CdSiAs$_{2}$ (space group Aem2, orthorhombic) was studied in r²SCAN, where its density equals 4.974 g/cm3, its nearest-neighbor distance averaged over all atoms equals 2.405 Å, its lattice constant a equals 8.339 Å, its cell parameter along the b axis equals 8.221 Å, its c-axis lattice parameter equals 11.31 Å and its mean distance between the silicon site and the 4 closest atoms equals 2.388 Å. As measured, CdSiAs2 (chalcopyrite, I-42d) has a density of 5.12 g/cm³ (X-ray density, X-ray diffraction).

Within PBE, MgHfOs$_{2}$C$_{4}$ (space group P4mm, tetragonal) is found to have a density of 10.80 g/cm3, a nearest-neighbor distance averaged over all atoms of 1.775 Å, a lattice constant a of 3.645 Å and a c-axis lattice parameter of 7.307 Å.

SnGe$_{4}$C (space group P3m1, trigonal) was studied in r²SCAN, where its density equals 5.521 g/cm3, its nearest-neighbor distance averaged over all atoms equals 2.270 Å, its lattice constant a equals 3.884 Å, its c-axis lattice parameter equals 9.696 Å and its mean distance between the carbon site and the 4 closest atoms equals 2.225 Å.

Within LDA, ordered HgS$_{0.875}$Se$_{0.125}$ (space group P3m1, trigonal) is found to have a density of 7.889 g/cm3, a nearest-neighbor distance averaged over all atoms of 2.527 Å, a lattice constant a of 4.139 Å, a c-axis lattice parameter of 27.07 Å and a mean distance between the mercury site and the 4 closest atoms of 2.536 Å.

Within LDA, LiBiF$_{4}$ (space group R$\bar{3}$m, rhombohedral) is found to have a density of 6.335 g/cm3, a nearest-neighbor distance averaged over all atoms of 2.150 Å, a lattice constant a of 3.999 Å, a c-axis lattice parameter of 16.57 Å and a mean distance between the lithium site and the 8 closest atoms of 2.313 Å.

L12 Pt$_{3}$In (space group Pm$\bar{3}$m, cubic) was studied in PBE, where its density equals 17.52 g/cm3, its nearest-neighbor distance averaged over all atoms equals 2.863 Å, its lattice constant a equals 4.049 Å and its mean distance between the indium site and the 12 closest atoms equals 2.863 Å. As measured, it has a density of 18.33 g/cm³ (yixunite) and a = 3.988 Å (diffraction).

ordered CuS$_{0.625}$Se$_{0.375}$ (space group P3m1, trigonal) was studied in PBEsol, where its density equals 5.249 g/cm3, its nearest-neighbor distance averaged over all atoms equals 2.236 Å, its lattice constant a equals 3.675 Å, its c-axis lattice parameter equals 24.50 Å and its mean distance between the copper site and the 4 closest atoms equals 2.269 Å.

Within PBEsol, BC8 Si is found to have a density of 2.594 g/cm3, a nearest-neighbor distance averaged over all atoms of 2.345 Å, a lattice constant a of 6.601 Å and a min. NN distance for Si of 2.345 Å. Experiment gives it a density of 2.559 g/cm³ (Si-III (gamma), cubic, metastable, after pressure release) and a = 6.636 Å (Si-III (BC8), metastable, recovered to ambient pressure).

Within r²SCAN, ordered Ga$_{0.5}$Al$_{1.5}$S$_{3}$ (space group Cm, monoclinic) is found to have a density of 3.022 g/cm3, a nearest-neighbor distance averaged over all atoms of 2.284 Å, a lattice constant a of 15.35 Å, a cell parameter along the b axis of 3.609 Å, a c-axis lattice parameter of 6.980 Å and an angle between the a and c axes of the conventional cell of 102.9 °.

Within PBEsol, Ta$_{2}$Se$_{5}$ (space group Cmmm, orthorhombic) is found to have a density of 6.524 g/cm3, a nearest-neighbor distance averaged over all atoms of 2.488 Å, a lattice constant a of 5.096 Å, a cell parameter along the b axis of 15.26 Å, a c-axis lattice parameter of 4.953 Å and a mean first-shell distance ⟨R⟩ for the Se site of 2.523 Å.

Within PBE, RuAl (space group P213) is found to have a density of 7.534 g/cm3, a nearest-neighbor distance averaged over all atoms of 2.468 Å, a lattice constant a of 4.833 Å and a mean distance between the aluminum site and the 13 closest atoms of 2.773 Å. Experiment gives RuAl (B2, Pm-3m) a density of 7.95 g/cm³.

Within PBE+D3(BJ), AlTaCl8 (space group P2) is found to have a density of 2.951 g/cm3, a nearest-neighbor distance averaged over all atoms of 2.221 Å, a lattice constant a of 5.671 Å, a cell parameter along the b axis of 8.088 Å, a c-axis lattice parameter of 6.034 Å and an angle between the a and c axes of the conventional cell of 92.09 °.